At the DFT (PBE) level, titanium(III) nitride (P6₃/mmc, no. 194) shows a lowest optical phonon at the zone centre (negative if imaginary) of 232.7 cm⁻¹.
At the PET-OMat-S (machine-learned potential) level, a sheet of GaS shows a lowest optical phonon at the zone centre (negative if imaginary) of 67.59 cm⁻¹.
According to DFT (LDA), SnSi5 (P-3m1) has a lowest optical phonon at the zone centre (negative if imaginary) of 43.96 cm⁻¹.
According to DFT (r2SCAN), Ga4P3As (P-4m2) (on the lattice of In4P3As) has a lowest optical phonon at the zone centre (negative if imaginary) of 67.31 cm⁻¹.
At the DFT (PBEsol) level, rock-salt CsF (Fm-3m) (+4.5% biaxial strain in the (001) plane, other dimensions held) shows a lowest optical phonon at the zone centre (negative if imaginary) of 62.98 cm⁻¹, a mean electronic relative permittivity of 2.302, a long-wavelength refractive index (mean over directions) of 1.517 and a birefringence (extraordinary less ordinary index) of 0.013. Measurements on unstrained CsF (Fm-3m) find an electronic permittivity of 2.16 (293 K) and a refractive index of 1.48 (at 390 nm).
According to DFT (PBEsol), ordered ZnS₀.₅Se₀.₅ (P3m1, no. 156) has a lowest optical phonon at the zone centre (negative if imaginary) of 40.87 cm⁻¹.
According to PET-OMat-S (machine-learned potential), LaCeAl₂Sn₂ (P6̄m2, no. 187) has a lowest optical phonon at the zone centre (negative if imaginary) of -33.69 cm⁻¹.
At the MACE-MPA-0+D3(BJ) (machine-learned potential) level, LiCH₃O₃ (Pna2₁, no. 33) (-1.5% equibiaxial strain in (001)) shows a lowest optical phonon at the zone centre (negative if imaginary) of 43.16 cm⁻¹.
At the DFT (PBEsol) level, tungsten monocarbide (P6₃mc, no. 186) shows a lowest optical phonon at the zone centre (negative if imaginary) of 20.83 cm⁻¹.
At the DFT (r2SCAN) level, Sc₂InN₃ (P3̄m1, no. 164) (uniaxial strain ε = -1% along [0001]) shows a lowest optical phonon at the zone centre (negative if imaginary) of 127.3 cm⁻¹, a mean electronic relative permittivity of 8.359, a long-wavelength refractive index (mean over directions) of 2.891 and a birefringence (extraordinary less ordinary index) of -0.068.
According to rVV10, Al₂B₂N₃P (P6̄m2, no. 187) has a lowest optical phonon at the zone centre (negative if imaginary) of -525.3 cm⁻¹.
According to BKS (force field), alpha-quartz SiO2 (P3221) (-2% biaxial strain in the (0001) plane) has a lowest optical phonon at the zone centre (negative if imaginary) of 179.3 cm⁻¹.
According to PBE+D3(BJ), CuPt-ordered InP₀.₅As₀.₅ (uniaxial strain ε = +0.5% along [0001]) has a lowest optical phonon at the zone centre (negative if imaginary) of 43.39 cm⁻¹.
At the PET-OMat-S (machine-learned potential) level, CoNiAl₄ (R3̄m, no. 166) shows a lowest optical phonon at the zone centre (negative if imaginary) of 122.8 cm⁻¹.
According to PBE+rVV10L, CuAu-ordered GaP₀.₅As₀.₅ has a lowest optical phonon at the zone centre (negative if imaginary) of 85.11 cm⁻¹.
At the rigid-ion Morse (force field) level, ordered Ge₀.₅Sn₀.₅O₂ (P2₁/c, no. 14) (-0.8% equibiaxial strain in (001)) shows a lowest optical phonon at the zone centre (negative if imaginary) of 156.5 cm⁻¹.